SevenNet-l3i5 (machine-learned potential) run on TiPtSSe3 (P3m1, no. 156), neutral Se monovacancy (V_Se) (site 3 of 3), 24-atom cell, from the pure elements (remark: doubtful: it includes the strain energy of another functional's geometry) finished: E_f = 0.99 eV
r2SCAN run on Tl3GeF7 (P4/mbm, no. 127) finished: unit cell dimension a = 7.949 Å, unit cell dimension c = 5.941 Å, ρ_calc = 7.245 g/cm3, ⟨dNN⟩ = 2.178 Å, average distance between Ge and its 6 nearest neighbours = 1.809 Å
PET-OMat-S (machine-learned potential) run on LaH3 (Fm-3m) finished: formation energy from the elements = -0.61 eV/atom
PBE run on InAlN2 (R-3m, no. 166) finished: B0 = 198 GPa
r2SCAN run on Sc3InN4 (Pm-3m, no. 221), neutral N monovacancy (V_N) (next to 6 Sc), 32-atom cell finished: mean outward displacement of first-shell atoms from the defect site = 0.081 Å, largest displacement of a host atom = 0.081 Å
HSE06@PBE run on ZrSi2N4 (Pm, no. 6), neutral interstitial Si (Si_i), 28-atom cell finished: calculated largest spacing between adjacent energy levels near the Fermi level = 1.224 eV, calculated energy gap between occupied and unoccupied states = 0.697 eV
r2SCAN run on TaSi2C3 (P3m1, no. 156), neutral Ta monovacancy (V_Ta) (site 1 of 2), 48-atom cell finished: electronic density of states near the Fermi level (within about 0.4 eV) = 0.162 states/eV per atom
PBE+D3(BJ) run on GeAsSe, neutral As on the Ge site (As_Ge) (site 1 of 2) in a sheet, 24-atom cell finished: IP = 4.20 eV
PBEsol run on Sr2HfZrO6 (Pmna), neutral Zr vacancy, 40-atom cell finished: mean outward displacement of first-shell atoms from the defect site = 0.064 Å, largest displacement of a host atom = 0.296 Å
PBEsol+D3(BJ) run on CdSe (Fm-3m), (001) surface, 8.6 Å film (remark: doubtful: it includes the strain energy of another functional's geometry) finished: surface energy = 0.66 J/m²
PBE run on HfTi3N4 (C2/m) finished: unit cell dimension a = 10.12 Å, lattice parameter b = 3.066 Å, unit cell dimension c = 5.327 Å, ρ_calc = 7.708 g/cm3, ⟨dNN⟩ = 2.123 Å, β (conventional cell) = 99.88 degrees
PBEsol run on Ba3GeO5 (I4/mcm, no. 140) finished: average electronic part of the relative permittivity = 4.044, n_avg (long-wavelength limit, mean over directions) = 2.011, birefringence (ne − no) = -0.004 [experiment: Ba3GeO5 (tetragonal): refractive index = 1.9 (at 589 nm, least principal value)]
r2SCAN run on AlB2P2As (P3m1, no. 156), (11-20) surface plane, 5.0 Å film finished: vacuum work function = 5.41 eV
HSE06@PBE run on In2SeS (R3m, no. 160), Te at the S position (Te_S), 1 in 7 finished: calculated largest spacing between adjacent energy levels near the Fermi level = 1.068 eV, calculated energy gap between occupied and unoccupied states = 1.068 eV
PBE run on CsLiH4SO5 (Cm), neutral O vacancy (site 3 of 4), 24-atom cell finished: mean outward displacement of first-shell atoms from the defect site = -0.673 Å, largest displacement of a host atom = 0.728 Å
PBE run on MoTiC2 (P-6m2, no. 187), (11-20) surface plane, 3.6 Å film finished: vacuum work function = 3.99 eV
PBEsol run on ilmenite-type LiNbO3 (R-3), (0001) surface, 14.2 Å film finished: surface energy = 0.28 J/m²
PBE+D3(BJ) run on BiSb3Se6 (Cm), neutral O interstitial, 30-atom cell finished: calculated largest spacing between adjacent energy levels near the Fermi level = 0.212 eV, calculated energy gap between occupied and unoccupied states = 0.212 eV
rev-vdW-DF2 run on GeSb2Te4 (GST124) (R3m, no. 160) finished: unit cell dimension a = 4.282 Å, unit cell dimension c = 41.27 Å, ρ_calc = 6.285 g/cm3, ⟨dNN⟩ = 2.992 Å, average interlayer spacing = 13.76 Å [experiment: GeSb2Te4 (stable, layered, R-3m): density = 6.467 g/cm³ (calculated from lattice parameters)]
PBEsol run on CuAu-ordered AlInAs2 (P-4m2), under +2.4% of biaxial strain in the (001) plane (on the ordered crystal's own axes) finished: unit cell dimension a = 4.258 Å, unit cell dimension c = 5.715 Å
revPBE+D3 run on In2TeSe (R3m), sheet, 2 layers (remark: doubtful) finished: E_vac − E_CBM = 3.92 eV
r2SCAN+rVV10 run on WMoSe4 (Pmmn, no. 59), isolated sheet, 1 layer finished: E_vac − E_CBM = 3.77 eV
PBEsol run on Cu3InGa2S3Se3 (P31m, no. 157) finished: ρ_calc = 5.132 g/cm3, ⟨dNN⟩ = 2.329 Å, unit cell dimension a = 6.759 Å, unit cell dimension c = 6.363 Å, average distance between In and its 4 nearest neighbours = 2.604 Å, average distance between Ga and its 4 nearest neighbours = 2.382 Å
LAK run on In4GaP3As2 (R3m, no. 160), (11-20) surface plane, 6.2 Å film finished: E_vac − E_CBM = 4.51 eV
HSE06 run on MgSiP2 (magnesium silicon phosphide) (Pna2_1, no. 33), (010) surface plane, 4.0 Å film finished: calculated direct band gap = 2.430 eV [experiment: bulk MgSiP2 (chalcopyrite, I-42d): band gap = 2.34 eV (UV-vis-NIR transmittance)]
HSE06 run on chalcopyrite copper aluminum telluride, (110) surface plane, 6.4 Å film finished: calculated bandgap energy = 0.75 eV [experiment: bulk CuAlTe2 (I-42d): band gap = 2.06 eV]
r2SCAN run on lautite (CuAsS), Si at the As position (Si_As), 1 in 8 finished: unit cell dimension a = 11.30 Å, lattice parameter b = 3.759 Å, unit cell dimension c = 5.389 Å, avg. dopant–NN distance (4 neighbors) = 2.332 Å, relative change in mean atomic volume = -1.009 %
optB86b-vdW run on TaNbO3Se (P31m, no. 157) finished: electronic density of states near the Fermi level (within about 0.4 eV) = 0.666 states/eV per atom
PBEsol run on Mg2Zn3O5 (Imm2, no. 44), neutral O monovacancy (V_O) (site 1 of 3), 30-atom cell finished: calculated largest spacing between adjacent energy levels near the Fermi level = 1.647 eV, calculated energy gap between occupied and unoccupied states = 1.647 eV [experiment: Zn0.6Mg0.4O (alloy, wurtzite, P63mc): optical gap = 4.35 eV (film, 298 K, approximate, excitonic absorption edge, barrier layers, optical transmittance)]
PBE run on ScAlAs2 (R-3m), (11-20) surface, 7.6 Å film finished: IP = 4.28 eV
PBEsol run on WMo2 (Fmmm, no. 69), (010) surface plane, 6.7 Å film finished: vacuum work function = 4.86 eV
PBE run on orthorhombic LaInO3 (Pnma) finished: unit cell dimension a = 6.011 Å, lattice parameter b = 8.346 Å, unit cell dimension c = 5.770 Å, ρ_calc = 6.924 g/cm3, ⟨dNN⟩ = 2.232 Å, minimum atomic pair distance r_min = 2.188 Å [experiment: a = 5.94, b = 8.216, c = 5.723 Å (295 K, diffraction, on the paper's own axes)]